First-principles data

HSE06 run on (11-20)-oriented ordered ZnS0.6Se0.4 surface (space group R3m), slab thickness = 7.6 Å finished: computed energy band gap = 3.58 eV
PBE+SOC run on (001)-oriented rock salt LaSe surface, slab thickness = 15.3 Å finished: computed energy band gap = 0.00 eV [experiment: bulk LaSe (NaCl type, Fm-3m): band gap = 0 eV (a metal, no gap)]
r²SCAN+D3(BJ) run on chalcopyrite ZnGeP2 finished: computed energy band gap = 1.41 eV [experiment: band gap = 2.0 eV (single crystal, absorption edge and electroreflectance)]
GGA-PBEsol run on (100)-oriented GaTi2SeS2 surface (space group C2), slab thickness = 7.1 Å finished: computed energy band gap = 0.00 eV
HSEsol run on TiSiC2 (space group P3m1), (11-20) surface, 9.7 Å film finished: computed energy band gap = 1.74 eV
HSE06 run on BiMn2SbSe4I2 (space group Cm) (remark: doubtful: the k-points may have missed a band edge, or a crossing of bands) finished: computed energy band gap = 1.61 eV
LDA run on (110)-oriented bcc Mo surface, slab thickness = 13.2 Å finished: computed energy band gap = 0.00 eV [experiment: bulk Mo (Im-3m): band gap = 0 eV (a metal, no gap)]
revPBE run on 1T-HfSe2 (space group P-3m1), free-standing 2D crystal, 2 monolayers finished: computed energy band gap = 0.53 eV [experiment: bulk HfSe2 (1T octahedral layered, P-3m1): band gap = 1.13 eV]
HSE06 run on NbTaLi2S6 (space group R3) finished: computed energy band gap = 1.66 eV
HSE06 run on B1 MgS finished: computed energy band gap = 3.74 eV
GW (G0W0 from PBE) run on ordered Al0.25Ga0.75P (space group P-43m) finished: computed energy band gap = 2.06 eV
GGA-PBE run on Mo2CrVN4 (space group P-3m1) (remark: doubtful) finished: computed energy band gap = 0.00 eV
r²SCAN run on ordered Ni2Ge0.5Si0.5, (010) surface slab, thickness ≈ 10 Å, indices referred to the ordered cell finished: computed energy band gap = 0.00 eV
HSE06@PBE run on ordered AlP0.5As0.5 (space group R3m) finished: computed energy band gap = 2.04 eV
HSE06 run on (100)-oriented PbSnSeTe surface (space group P4/nmm), slab thickness = 6.6 Å finished: computed energy band gap = 0.69 eV
LDA run on (001)-oriented diamond-cubic Ge surface, d_slab = 4.3 Å, hydrogen termination finished: computed energy band gap = 2.08 eV